HSE12s predicts that WMoSi3C5 (R3m) has a near-Fermi-level density of states (DOS, window half-width ≈ 0.2 eV) of 0.259 states/eV per atom. Measurements on TiPd (Pm-3m) find a volume of 16.08 Å³/atom (diffraction). HSE06 gives B19 TiPd (Pmma) an atomic volume of 15.4 A^3/atom. HSE06 gives MgRuY2 (No. 123) an atomic volume of 24.2 A^3/atom. PBEsol predicts that Co2Ir2Ni (Cm) has a compression modulus of 282 GPa.